Calculated properties

1. cassiterite (tin dioxide): AFQMC on cohesion (with the RPA's size correction) auxiliary-field QMC cohesive energy E_coh 4.89 eV atom⁻¹, proportion of the cohesion energy arising from correlation effects 45 % [experiment: cohesive energy 330 kcal/mol (rutile)]
2. In1 La3 O6 [No. 36]: G₀W₀@r2SCAN offset of the lowest direct bandgap above the fundamental bandgap in one-shot GW before excitonic corrections 0.09 eV
3. Co4 Sn6 Tc1 [No. 121]: r2SCAN meta-GGA cell volume per atom 18.1 Å³/atom
4. bixbyite yttrium oxide: HSE06 hybrid DFT computed energy band gap 5.65 eV [experiment: optical gap 5.71 eV (cubic bixbyite, powder, diffuse reflectance)]
5. Fe7 Si2 [No. 164]: r2SCAN meta-GGA computed energy band gap 0.00 eV
6. Bi1 Fe1 O4 [No. 109]: r2SCAN+U computed min. direct gap 0.26 eV
7. NaCr3O8 [C2/m]: r2SCAN+U E_f -1.92 eV atom⁻¹
8. B2 Ba1 Hf1 O6 [No. 167]: r2SCAN, harmonic min ω_opt(Γ) (r2SCAN, < 0 if imaginary) 49 cm^-1, maximum Γ-point phonon frequency ω_max (r²SCAN, no non-analytic term correction) 1263 cm^-1, minimum r2SCAN phonon frequency at cell-doubling zone-boundary points (negative if imaginary) 27 cm^-1, most negative vibrational frequency with the r2SCAN meta-GGA (0 if all frequencies are real) 0 cm^-1, maximum phonon energy ħω_max (r²SCAN) 1407 cm^-1, mode-averaged phonon frequency ω_avg from the r2SCAN meta-GGA 497 cm^-1
9. Ag2 Cd1 Si1 Te4 [No. 121]: HSE06 hybrid DFT cell volume per atom 31.7 Å³/atom
10. Cr2 Na1 S4(11-2) surface [No. 10]: r2SCAN meta-GGA work function Φ 5.18 eV
11. Ti2ZnN MAX phase: GGA-PBEsol incompressibility 153 GPa
12. As1 O1 Sb1 Sr4 [No. 107]: AFQMC on cohesion (against r2SCAN+rVV10) auxiliary-field quantum Monte Carlo correction to the cohesive energy -0.27 eV atom⁻¹
13. Ce3 Fe2 Ni7 [No. 166]: r2SCAN meta-GGA magnetic moment 0.38 μB per atom
14. mullite-type Bi2Fe4O9: PBEsol+DMFT at 600 K, paramagnetic max. local √⟨m_z²⟩ (DMFT) 4.74 μ_B, max. long-lived local moment m_z (DMFT, PM phase) 4.71 μ_B, paramagnetic bandgap E_g calculated with DMFT 2.84 eV [experiment: band gap 2.1 eV (approximate value)]
15. Fe3 Ni1 [No. 65]: PBEsol+DMFT at 600 K with a fixed double counting, paramagnetic paramagnetic DMFT band gap 0.0 eV, max. local √⟨m_z²⟩ (DMFT) 2.47 μ_B, max. long-lived local moment m_z (DMFT, PM phase) 2.01 μ_B
16. ordered MgTe0.75Se0.25 [No. 115]: r2SCAN meta-GGA E_f -1.15 eV atom⁻¹
17. Ag2 Se2 Sn1 Te1 [No. 36]: r2SCAN meta-GGA r2SCAN-calculated ε_inf 10.90
18. PdAuO2 [P2/m]: r2SCAN+rVV10 cell volume per atom 13.2 Å³/atom
19. Fe5 Ni7 [No. 12]: r2SCAN meta-GGA computed energy band gap 0.00 eV
20. B2 La1 Rh3 [No. 191], compare: mixture: DFT-LDA LDA equilibrium volume 13.07 Å³/atom, LDA formation energy -0.694 eV atom⁻¹ [experiment: volume 13.63 Å³/atom (diffraction)]
21. alpha-lithium oxide: diffusion Monte Carlo on cohesion (with LDA's fixed nodes, against r2SCAN) DMC correction to the cohesive energy 0.04 eV atom⁻¹
22. Al2 Si1 Te1(211) surface [No. 122]: r2SCAN+rVV10 γ_surf 0.89 J/m²
23. molybdenum sesquisulfide (Mo2S3) [No. 11]: r2SCAN meta-GGA E_f -0.82 eV atom⁻¹ [experiment: formation enthalpy -410.2 kJ/mol, or -0.8503 eV/atom (298 K)]
24. Cu1 Sc1 Si1(10-10) surface [No. 189]: r2SCAN meta-GGA γ_surf 1.90 J/m²
25. Mg2 O5 S1 [No. 12]: HSE06 hybrid DFT computed energy band gap 6.51 eV
26. Ruddlesden-Popper Sr3Cr2O7: r2SCAN+U E_f -2.73 eV atom⁻¹
27. half-Heusler ZrPdGe: HSE06, with r2SCAN's spin-orbit correction computed band gap E_g in the photovoltaic cell 0.84 eV
28. Se1 Si1 Y2 [No. 63]: r2SCAN+rVV10 relative mass taken up as O2 in the first step 2.8 %
29. Hg3ZnS4 [P-43m]: evGW0 from r2SCAN minimum direct band gap (evGW0) 1.02 eV
30. lithium calcium germanate (Li2CaGeO4) [No. 121]: HSE06 hybrid DFT magnetic moment 0.00 μB per atom
31. K2Bi2O5 [Ima2]: HSE06 hybrid DFT (remark: without spin-orbit coupling) computed energy band gap 0.00 eV
32. potassium hexaboride (KB6) [No. 221]: r2SCAN meta-GGA cell volume per atom 10.7 Å³/atom